dititanium nitride (Ti$_{2}$N) (space group Cmcm) by r2SCAN => near-Fermi-level density of states (DOS, window half-width ≈ 0.2 eV) 0.448 states/eV per atom, intraband plasma frequency ω$_{p}$ (isotropic average) 3.841 eV, direction-averaged resistivity scaling figure of merit (ρ$_{0λ}$) 13.96 10⁻¹⁶ Ω m²
CsRhSe$_{2}$ (space group R$\bar{3}$m) by PBEsol => enthalpy of formation -0.71 eV/atom
wurtzite cadmium selenide (space group P6$_{3}$mc), +1.5% uniaxial strain along [11-20] by bond-order (force field) => atomic volume 27.7 Å³ per atom; vs observed: unstrained CdSe (P63mc): volume 28.05 Å³/atom (diffraction)
Ba$_{2}$SnGe (space group Amm2), +2.25% biaxial strain in the (001) plane, other dimensions held by r2SCAN+SOC => near-Fermi-level density of states (DOS, window half-width ≈ 0.2 eV) 0.287 states/eV per atom, average v$_{F}$ 3.349 10⁵ m/s
Ti$_{2}$MoGa$_{2}$ (space group C2/m) by PBEsol => bulk modulus K 143 GPa
NbRuSi (space group P4/nmm), on the lattice of NbCoSi by LDA => near-Fermi-level density of states (DOS, window half-width ≈ 0.2 eV) 0.654 states/eV per atom
Ca$_{2}$Sn$_{3}$Al (space group Cm) by BEEF-vdW => near-Fermi-level density of states (DOS, window half-width ≈ 0.2 eV) 0.507 states/eV per atom
SrInFeF$_{6}$ (space group P3m1), on the lattice of BaInFeF6 by r2SCAN (remark: without LO-TO splitting) => top zone-centre optical mode 501 cm^-1